trigonal MoS2Se2Te2W2 in No. 156, -3% biaxial strain in the (0001) plane / rev-vdW-DF2 / cell volume per atom: 20.7 Å³ per atom
FeNi2Te4 in C2/m / DFT (PBEsol) / cell volume per atom: 19.2 Å³ per atom
TiSnPtS6 in Cm / rev-vdW-DF2 / cell volume per atom: 20.2 Å³ per atom
tetragonal AgCaSe2 in No. 123 / TPSS / cell volume per atom: 23.7 Å³ per atom
cubic Laves phase Ni2Sc, +2% uniaxial strain along [001] / r2SCAN meta-GGA / cell volume per atom: 13.5 Å³ per atom [experiment: unstrained Ni2Sc (Fd-3m): volume = 13.84 Å³/atom (diffraction)]
Pb4Hg2S5Se in P3m1 / r2SCAN meta-GGA / cell volume per atom: 32.5 Å³ per atom
tetragonal ordered Ta0.1Nb0.9 in No. 123 / DFT (PBEsol) / cell volume per atom: 17.5 Å³ per atom
Fe5B2Si in I4/mcm, +2.4% uniaxial strain along [100] / MACE-MPA-0 (machine-learned potential) / cell volume per atom: 9.7 Å³ per atom